Task: estimate the DFT-HSE06 result for the (001) surface of PdAu3Sn6 [P21/c] (14.4 Å film).
Answer: computed band gap 0.0 eV

Task: estimate the v2-sregTM result for Cu₄Pd₂Co₈NiPt [I4/mmm, #139].
Answer: computed band gap 0.0 eV

Q: What does HSE12s give for Sc₅Co₄Cu [P4/mmm, #123]?
A: The computed band gap is 0.0 eV.

Task: estimate the DFT-PBEsol result for a (001)-oriented nickel diantimonide surface [Pa-3, #205] (6.2-Å-thick slab).
Answer: computed band gap 0.0 eV

Task: estimate the HSEsol result for CdZn2Te3 [Cmc21].
Answer: computed band gap 1.8 eV

Q: What does DFT-HSE06 give for CrPtNi₃ [C2/m, #12]?
A: The computed band gap is 0.0 eV.

Q: What does DFT-PBEsol give for Al₂B₄AsP₃Sb₂ [Cm, #8]?
A: The computed band gap is 0.3 eV.

Task: estimate the rMS-RPBEl result for Sc₂AsSb [P4/mmm, #123].
Answer: computed band gap 0.0 eV

Task: estimate the DFT-HSE06 result for a (11-20)-oriented Ti₆Ta₂Mo surface [P-3, #147] (7.8-Å-thick slab).
Answer: computed band gap 0.0 eV

Q: What does HSE06+D3(BJ) give for an ultrathin sheet of ytterbium oxybromide [P4/nmm, #129] (3L)?
A: The computed band gap is 0.0 eV.

Q: What does MS0 give for CuGa2AsTe2 [I-4m2]?
A: The computed band gap is 0.2 eV.

Task: estimate the SCAN result for NbVIr₂ [P4/mmm, #123].
Answer: computed band gap 0.0 eV

Q: What does DFT-HSE06 give for a (11-20)-oriented Ru₃Pt₂Ni surface [P3m1, #156] (5.4-Å-thick slab)?
A: The computed band gap is 0.0 eV.

Task: estimate the DFT (LDA) result for Pd₅AuInSb [Amm2, #38].
Answer: computed band gap 0.0 eV

Task: estimate the DFT-HSE06 result for a (001)-oriented Cu₂In surface [Cmcm, #63] (10.7-Å-thick slab).
Answer: computed band gap 0.0 eV

Q: What does DFT (LDA) give for a (0001) film of Mg4PdAu2 (about 15 Å thick (on the ordered crystal's own axes), with Ag for the outermost Mg)?
A: The computed band gap is 0.0 eV.

Q: What does N12-SX give for niobium(III) oxide [R-3, #148]?
A: The computed band gap is 0.7 eV.

Task: estimate the DFT-HSE06 result for a (100)-oriented PtAg₂ surface [P2/m, #10] (6.9-Å-thick slab).
Answer: computed band gap 0.0 eV

Q: What does r²SCANh give for B₃AlNAsP₂ [Pm, #6]?
A: The computed band gap is 0.8 eV.

Task: estimate the r²SCAN+rVV10 result for CaNi2In2 [C2/m].
Answer: computed band gap 0.0 eV

Task: estimate the MVS result for the (100) surface of MgLaPd2Al [P4/nmm] (10.7 Å film).
Answer: computed band gap 0.0 eV

Q: What does HISS give for a (001)-oriented OsBiSe surface [P2₁/c, #14] (12.0-Å-thick slab) (remark: doubtful: the run may have ended in a false, metastable or unconverged electronic or spin state)?
A: The computed band gap is 0.0 eV.

Task: estimate the r²SCAN+D3(BJ)+SOC result for an ultrathin sheet of Pt₂Se₃Te [Pm, #6] (1L).
Answer: computed band gap 0.9 eV

Task: estimate the DFT-HSE06 result for Rb₂CuAuI₂Br₄ [Fmmm, #69].
Answer: computed band gap 1.3 eV

Experimentally, RuGe (P213) has a band gap of 0.15 eV (B20 cubic, ceramic, electrical resistivity).
Q: What does PBE0 give for B20 RuGe [P213]?
A: The computed band gap is 1.3 eV.

Task: estimate the r²SCAN+rVV10 result for Mg₅Zr₃Ta [Imm2, #44].
Answer: computed band gap 0.0 eV

Task: estimate the DFT-HSE06 result for a (110)-oriented HfNbMn₂ surface [P4/mmm, #123] (6.5-Å-thick slab).
Answer: computed band gap 0.0 eV

Task: estimate the DFT-HSE06 result for the (11-20) surface of HfTi2C2 [R-3m] (4.7 Å film).
Answer: computed band gap 0.0 eV

Q: What does DFT-HSE06 give for the (11-20) surface of CoNiCu2 [P-6m2] (6.2 Å film)?
A: The computed band gap is 0.0 eV.

Q: What does PBEsol+DMFT give for a (100)-oriented ScNiCu surface [Cmcm, #63] (5.9-Å-thick slab)?
A: The computed band gap is 0.0 eV.

Task: estimate the DFT-r2SCAN result for CsRbPdH4 [P-4n2].
Answer: computed band gap 3.2 eV

Q: What does DFT-HSE06 give for a (11-20)-oriented AuSn₂Sb surface [R-3m, #166] (4.2-Å-thick slab)?
A: The computed band gap is 0.0 eV.